Computed values

When a neutral Te vacancy in Cs3TeO4F [P-43m] (36-atom cell) is calculated with hybrid DFT (HSE06), the calculated widest gap near the Fermi level is 3.151 eV, the calculated gap between filled and empty levels is 3.151 eV, the net spin moment of the cell is 6 μB and the largest spin moment on one atom is 1.438 μB. We ran hybrid DFT (HSE06) on a neutral nitrogen vacancy (next to 2 Ge and 1 Si) in SnGe4SiN8 [#82] (28-atom supercell, referenced to the pure elements) and found that its defect formation energy is 3.48 eV. When a neutral indium vacancy (site 4 of 5) in In5GaP3As3 [#6] (24-atom supercell, referenced to the pure elements) is calculated with r²SCAN+SOC (remark: doubtful), the defect formation energy is 4.31 eV. When Bi4AlGa3O12 [#3] is calculated with DFT (PBEsol), the energy of formation is -1.76 eV/atom. We ran DFT (PBEsol) on NbPd4 [I4/m] and found that its volume is 14.9 Å³/atom. We ran hybrid DFT (HSE06) on Li3LaAs2 [#164] and found that its lattice constant a is 4.335 Å, its lattice constant c is 7.037 Å, its density is 4.488 g/cm³, its mean distance to the nearest neighbour is 2.699 Å and its shortest distance between two atoms is 2.600 Å. As measured, it has a = 4.357 Å (single crystal, single-crystal X-ray diffraction). When a (10-10) slab of ZrCoC [#189] (10.3 Å thin film) is calculated with hybrid DFT (HSE06) (remark: doubtful: it includes the strain energy of another functional's geometry), the surface energy is 2.33 J/m2. When Se substituting for S in TeS2 [C2] (1 in 16) is calculated with DFT-LDA (remark: doubtful: it includes the strain energy of another functional's geometry), the substitution energy is 0.11 eV. We ran HSE12s on Co2PtNi [I4/mmm] and found that its calculated band gap is 0.00 eV. When Cd substituting for In in InCu3O2 [Ibam] (16.7% Cd) is calculated with DFT (PBEsol), the density of states within about 0.4 eV of the Fermi level is 0.226 states/eV per atom. We ran DFT (r2SCAN) on a neutral Cr interstitial in Ba2ZrCrO6 [I4/mmm] (30-atom cell) (remark: doubtful) and found that its largest spin moment on one atom is 2.975 μB. When neutral interstitial hydrogen in Ba6AgN [#148] (32-atom supercell, referenced to the pure elements) is calculated with DFT (PBEsol), the defect formation energy is -0.73 eV. When Cu2Au7 [#162] is calculated with DFT (r2SCAN), the volume is 16.4 Å³/atom. We ran hybrid DFT (HSE06) on a (11-20) slab of Ir3Co [#187] (8.1 Å thin film) and found that its calculated band gap is 0.00 eV. We ran DFT (PBEsol) on a (100) slab of La2Ru2Al [#71] (6.0 Å thin film) and found that its calculated band gap is 0.00 eV. When CrAl3 [#194] is calculated with DFT-LDA, the calculated band gap is 0.00 eV. We ran BLYP on Sc3Te4 [Pbam] and found that its density of states within about 0.4 eV of the Fermi level is 0.448 states/eV per atom. We ran DFT (r2SCAN) on a neutral phosphorus vacancy (3-fold site) in BaAgInP2 [#12] (30-atom supercell, referenced to the pure elements) (remark: doubtful) and found that its defect formation energy is 1.44 eV. We ran DFT (PBEsol) on a thin film exposing the (111) face of Hf3Si (thickness ~7 Å, Ti replacing the outermost Hf atoms) and found that its work function is 4.18 eV. When Au4Cu2Li2Zn [C2/m] is calculated with PET-OMAD-S (machine-learned potential), the transverse speed of sound in a polycrystal is 1.642 km/s and the elastic Debye temperature is 226.0 K. We ran DFT (r2SCAN) on the (11-20) surface of Y4SnC2Bi [P-6m2] (9.0 Å film) and found that its mean distance to the nearest neighbour is 2.543 Å, its distance between the film's outermost nuclei is 7.308 Å and its shortest distance between two atoms is 2.299 Å. We ran HISS on the (11-20) surface of MgTi5 [P-6m2] (4.4 Å film) and found that its density of states within about 0.2 eV of the Fermi level is 0.511 states/eV per atom. We ran WC on a rubidium atom occupying a barium lattice site in Ba3W2O9 [#167] (substituted fraction x = 1/6) (remark: doubtful: it includes the strain energy of another functional's geometry) and found that its substitution energy is 5.01 eV. When a (001) film of NiGaO3 (about 9 Å thick ({0001} on the underlying hexagonal axes), with Al for the outermost Ga) is calculated with hybrid DFT (HSE06), the electron affinity is 5.50 eV. When a (110) slab of Nb2Ru3In [#123] (6.7 Å thin film) is calculated with HISS (remark: doubtful: it includes the strain energy of another functional's geometry), the surface energy is 2.15 J/m2. When CrHfCN [#8] is calculated with DFT (PBEsol), the calculated gap between filled and empty levels is 0.000 eV. When a (001) slab of Ti2Fe3Pt4 [#12] (15.3 Å thin film) is calculated with DFT (PBEsol), the density of states within about 0.2 eV of the Fermi level is 0.885 states/eV per atom, the spin polarisation near the Fermi level is -23.23 % and the largest spin moment on one atom is 2.997 μB. We ran DFT (r2SCAN) on the (010) surface of Ba4TeI4 [C2/m] (7.3 Å film) and found that its calculated band gap is 0.00 eV. When Ba2NiSbO6 [#225] is calculated with DFT (r2SCAN), the energy of formation is -2.13 eV/atom. We ran DFT (r2SCAN) on TiRu3RhAl3 [#99] and found that its density of states within about 0.4 eV of the Fermi level is 0.506 states/eV per atom. We ran DFT (PBEsol) on Ca2CoNiN2 [#47] and found that its density of states within about 0.4 eV of the Fermi level is 0.598 states/eV per atom. We ran DFT (r2SCAN) on a (010) slab of InGa3PSb3 [#1] (4.3 Å thin film) and found that its ionization energy is 5.19 eV.